PBEsol+D3(BJ) run on RbLiS (P4/nmm) finished: mean atomic volume = 21.4 Å3/atom [experiment: volume = 23.67 Å³/atom (diffraction)]
MACE-MPA-0 (machine-learned potential) run on NaCl-type CdS, +1.5% (001) biaxial strain finished: mean atomic volume = 21.2 Å3/atom [experiment: unstrained CdS (F-43m): volume = 24.81 Å³/atom (diffraction)]